Calculated properties

| compound | space group | system | measured | method | computed E_g [eV] |
|---|---|---|---|---|---|
| Rb2KCu3AsP | R3m | - | - | TASK | 2.15 |
| Ag2GeSTe2 | Cmc21 | - | - | hybrid DFT (HSE06) | 0.76 |
| indium gallium phosphide (InGaP2) | Cmmm | 1 + 1 superlattice | Ga0.5In0.5P (alloy, F-43m): band gap = 1.9 eV (298 K, direct, random alloy (disordered Ga/In)) | hybrid DFT (HSE06) | 1.79 |
| strontium ruthenium niobium oxide (Sr2RuNbO6) | Fm-3m | - | - | PBEsol+DMFT | 0.00 |
| indium nitride (In2N) | P63mc | - | - | mTASK | 0.00 |
| strontium calcium fluoride (SrCaF4) | P4/nmm | 2 + 2 superlattice | - | DD-PBE0 | 12.23 |
| Ca4Cu3Ag3Ga2 intermetallic | R-3m | 1 + 1 superlattice | - | OFR2 | 0.00 |
| rock salt scandium nitride | - | - | band gap = 0.9 eV | hybrid DFT (HSE06) | 0.90 |
| Pt2Pd2Ni2AlGa | Pmmm | 2 + 2 superlattice | - | DFT (LDA) | 0.00 |
| MgZnPN3 | Cm | 2 + 2 superlattice | - | N12 | 3.16 |
| CrIr3 intermetallic | Pm-3m | - | - | PBEsol+DMFT | 0.00 |
| chalcopyrite CuBS2 | - | - | band gap = 3.61 eV (powder, UV-Vis diffuse reflectance) | B3LYP | 3.30 |
| Eu2Zn2SiGe | P-6m2 | 1 + 1 superlattice | - | DFT (r2SCAN) | 0.00 |
| SiSe2 (silicon diselenide) | Ibam | - | SiSe2 (phase not stated): band gap = 2.4 eV | GW (G0W0@r²SCAN) | 3.64 |
| Co3Ni3Pt2 intermetallic | Pmmm | 1 + 1 superlattice | - | PBEsol+SOC | 0.00 |
| LaRhPdSbAs | P4/nmm | - | - | vdW-DF-C09 | 0.00 |
| AgAuIn2 | Pmc21 | 1 + 1 superlattice | - | DFT (r2SCAN) | 0.00 |
| Ga4TeSeS2 | P3m1 | 3 + 3 superlattice | - | optPBE-vdW | 0.21 |
| Li2RuIrNi2Ga2 | P-4m2 | 1 + 1 superlattice | - | M11-L | 0.00 |
| tin lead telluride (SnPbTe2) | P-3m1 | 1 + 1 superlattice | - | hybrid DFT (HSE06) | 0.00 |
| L11 PtCu | R-3m | - | - | rSCAN | 0.00 |
| hexagonal cesium cadmium bromide | - | - | optical gap = 4.1 eV (experimental value quoted from earlier work) | hybrid DFT (HSE06) | 4.16 |
| ZrTiO4 (zirconium titanate) | Pmmm | 1 + 1 superlattice | ZrTiO4 (alloy, Pbcn): band gap = 3.65 eV (diffuse reflectance at room temperature) | DFT (PBEsol) | 1.94 |
| NiAu2Zn intermetallic | P4/mmm | - | - | PBEsol+DMFT | 0.00 |